DFT (PBEsol) run on fergusonite YNbO₄ in C2/c, No. 15 finished: volume = 12.1 Å³ per atom [observed: volume 12.22 Å³/atom (diffraction)]
DFT (PBEsol) run on ferroelectric LiNbO₃, under uniaxial strain of -1.6% in the [0001] direction finished: volume = 10.4 Å³ per atom [observed: unstrained LiNbO3 (R3c): volume 10.62 Å³/atom (293 K, diffraction)]
PET-OMAD-S (machine-learned potential) run on In4NPAs2 in Cm, +0.8% biaxial strain in the (001) plane finished: volume = 24.1 Å³ per atom
PBE+D3(BJ) run on CdMgO₂ in R-3m, No. 166 finished: formation energy = -2.10 eV per atom